Calculated properties

Cl4 N2 P1 Sb1 in Cm, #8 was studied in PET-OMat-S+D3(BJ) (machine-learned potential), where its lowest optical phonon at the zone centre (negative if imaginary) equals 34.96 cm⁻¹. Within PBE0@PBE, wurtzite CdS is found to have a calculated smallest direct gap of 2.870 eV. As measured, CdS (P63mc) has a band gap of 2.42 eV. Within LDA, ReMoTe4 in Pm is found to have a density of states within about 0.4 eV of the Fermi level of 0.486 states/eV per atom. Cu9 In2 Sn1 in P-3m1, #164 was studied in WC, where its formation energy equals 0.05 eV per atom.